{"compound": "LaScSi2O7", "space_group": "C2", "system": "N substituting for O (site 3 of 4), 7.14% N", "method": "r2SCAN", "net spin magnetisation per cell [μB]": 1, "maximum atom-resolved spin moment [μB]": 0.571}
{"compound": "(101)-oriented GaTlTe2 surface", "space_group": "I4/mcm", "system": "5.3 Å thick", "method": "PBEsol", "mean nearest-neighbour distance [angstrom]": 2.790, "slab thickness between the outermost nuclei [angstrom]": 3.231, "separation of the closest pair of atoms [angstrom]": 2.637}
{"compound": "W3NbSe8", "space_group": "Pmm2", "system": "V_Se⁰ center (site 1 of 4), 24-atom supercell, referenced to the pure elements", "method": "r2SCAN+rVV10", "remark": "doubtful: it includes the strain energy of another functional's geometry", "formation energy [eV]": 3.5}
{"compound": "FeI2", "system": "sheet, under +0.5% of biaxial strain in its plane", "method": "r2SCAN", "remark": "not the ground state", "density of states N(E) averaged over approximately EF ± 0.4 eV [states/eV per atom]": 0.770, "electron spin polarization in an energy window around EF [%]": -99.75, "maximum atom-resolved spin moment [μB]": 3.520}
{"compound": "GaSc4YN6", "space_group": "C2", "method": "PBE", "mean atomic volume [Å3/atom]": 12}
{"compound": "PtS2", "space_group": "P-3m1", "system": "sheet, 1 layer", "method": "LDA", "E_vac − E_VBM [eV]": 6.5}
{"compound": "ordered PdTe0.5Se0.5", "space_group": "P-6m2", "method": "r2SCAN", "density of states N(E) averaged over approximately EF ± 0.4 eV [states/eV per atom]": 0.504}
{"compound": "AlBN2", "space_group": "Pmc2_1", "method": "SCAN", "conduction-band effective mass [m_0]": 0.68}
{"compound": "TaC", "system": "(001)-oriented slab, with a thickness of about 9 Å", "method": "PBE", "density of states N(E) averaged over approximately EF ± 0.2 eV [states/eV per atom]": 0.306}
{"compound": "(010)-oriented ordered Sn0.5Si0.5O2 surface", "space_group": "Cmmm", "system": "6.4 Å thick", "method": "rev-vdW-DF2", "E_vac − E_VBM [eV]": 7.7}
{"compound": "MoNbS4", "space_group": "P-6m2", "system": "N_S center (next to 3 Nb), 25% N doping, +3% biaxial strain in the (0001) plane", "method": "WC", "density of states N(E) averaged over approximately EF ± 0.4 eV [states/eV per atom]": 0.142}
{"compound": "wurtzite AlAs", "method": "GFN1-xTB (tight binding)", "mean atomic volume [Å3/atom]": 22, "measured": "AlAs (F-43m): volume = 22.67 Å³/atom (diffraction)"}